## HfNbSi (P3m1)
r2SCAN results
remark: without LO-TO splitting
highest-frequency Γ mode without LO–TO splitting: 409 cm-1

## TaVC2 (R3m, #160)
r2SCAN results
remark: without LO-TO splitting
highest-frequency Γ mode without LO–TO splitting: 659 cm-1

## AgCd (Pm-3m), at 1.5 GPa
PBE results
remark: without LO-TO splitting
highest-frequency Γ mode without LO–TO splitting: 145 cm-1

## rock-salt sodium fluoride
PET-OMAD-S (machine-learned potential) results
remark: without LO-TO splitting
highest-frequency Γ mode without LO–TO splitting: 236 cm-1
measured: highest zone-centre phonon = 250.5 cm⁻¹

## α′-Ag3In, -0.5% biaxial strain in the (001) plane
MACE-MPA-0 (machine-learned potential) results
remark: without LO-TO splitting
highest-frequency Γ mode without LO–TO splitting: 134 cm-1

## pyrite-type PtBi2 (Pa-3)
PBEsol results
remark: without LO-TO splitting
highest-frequency Γ mode without LO–TO splitting: 145 cm-1

## Al2AsSb (P-4m2), at 1 GPa
PBEsol results
remark: without LO-TO splitting
highest-frequency Γ mode without LO–TO splitting: 360 cm-1

## C11b Ti2Pd, -1.5% biaxial strain in the (001) plane
MACE-MPA-0 (machine-learned potential) results
remark: without LO-TO splitting
highest-frequency Γ mode without LO–TO splitting: 326 cm-1